Computed values

Calculations on KCu15Al16Se24S8 (space group P1, no. 1) with B3LYP yield a formation energy per atom of -0.97 eV/atom.
With r²SCAN+rVV10, we obtain for FeSb2 (space group Pnnm, no. 58) a formation energy per atom of 0.06 eV/atom. When it is measured, the formation enthalpy is -15.1 kJ/mol (298 K).
With HSE06, we obtain for Bi2CuFeO6 (space group R3, no. 146) an average volume per atom of 12.1 Å³/atom.
Calculations on perovskite-type LuRh3B with r²SCAN+rVV10 yield an average volume per atom of 14.1 Å³/atom. As measured, it has a volume of 14.16 Å³/atom (diffraction).
Calculations on antiperovskite Ti3InC (space group Pm-3m) with r2SCAN yield a magnetization M of 0.00 μB per atom.
Calculations on Ag2PdP2O7 (space group C2/c) with r²SCAN+rVV10 yield a volumetric mass density of 5.21 g/cc, an energy relative to competing phases of -16 meV/atom and an E_coh of 4.70 eV/atom.
Calculations on UMn2Si2 (space group I4/mmm) with r2SCAN yield a volumetric mass density of 8.07 g/cc, an energy relative to competing phases of -73 meV/atom, an E_coh of 4.73 eV/atom and an electronic DOS g(E_F) of 0.38 per eV per atom.
Calculations on ZrMn6GaSn5 (space group P-6m2, no. 187) with r2SCAN yield a volumetric mass density of 7.63 g/cc, an energy relative to competing phases of 18 meV/atom, an E_coh of 3.56 eV/atom and an electronic DOS g(E_F) of 0.57 per eV per atom.
Calculations on HoNiIr (space group Imma, no. 74) with r2SCAN yield a shear modulus of 67 GPa and an elastic modulus of 179 GPa.
Calculations on Sc5W2C7 (space group Cmmm, no. 65) with r²SCAN+rVV10 yield a magnetization M of 0.00 μB per atom.
Calculations on ThNI (space group P4/nmm) with r²SCAN+rVV10 yield a volumetric mass density of 7.87 g/cc, an energy relative to competing phases of -366 meV/atom and an E_coh of 6.22 eV/atom.
With HSE06, we obtain for sulvanite-type Cu3NbTe4 a computed lowest direct bandgap of 2.01 eV and a computed band gap with SOC of 1.41 eV.
With r2SCAN, we obtain for Hf2InN (space group P63/mmc, no. 194) a shear modulus of 97 GPa and an elastic modulus of 241 GPa.
With LDA, we obtain for C54 TiGe2 (space group Fddd) an average volume per atom of 15.1 Å³/atom. When it is measured, the volume is 15.97 Å³/atom (diffraction).
With r2SCAN, we obtain for neutral V_Se in CuPdSe4 (space group P2/c, no. 13) (Se-rich limit) an energy of formation of 1.17 eV.
With r2SCAN, we obtain for double perovskite Sr2YNbO6 a shear modulus of 78 GPa and an elastic modulus of 198 GPa.
Calculations on La2Ni3Ir (space group R-3m, no. 166) with r2SCAN yield a formation energy per atom of -0.42 eV/atom.
Calculations on BiGaO3 (space group R3c) with the study of doping limits (r²SCAN, against HSE06's band edges) yield a depth of the n-type pinning level below the bottom of the conduction band of 1.45 eV and a p-type dopability limit above the valence band edge of 1.02 eV.
With r²SCAN+rVV10, we obtain for α-CdSO4 (space group Pmn21, no. 31) a shear modulus of 31 GPa and an elastic modulus of 83 GPa.
With r2SCAN, we obtain for NaGaSiO4 (space group P63, no. 173) a bulk modulus B_0 of 54 GPa.
Calculations on a neutral Al vacancy in GaAlAsP (space group R3m) (Al-rich) with r2SCAN yield an energy of formation of 4.62 eV.
With derived from HSE06, and from the study of doping limits (r²SCAN+rVV10, against HSE06's band edges), we obtain for Cu2ZnSiTe2Se2 (space group Fmm2) an energy span from the hole-doping limit to the electron-doping limit of 0.48 eV.
Calculations on kotulskite (PdTe) with LDA yield a shear modulus of 26 GPa and an elastic modulus of 72 GPa.
With r2SCAN, we obtain for Ni5P (space group C2/m, no. 12) a volumetric mass density of 8.56 g/cc, an energy relative to competing phases of 61 meV/atom, an E_coh of 4.67 eV/atom and an electronic DOS g(E_F) of 0.91 per eV per atom.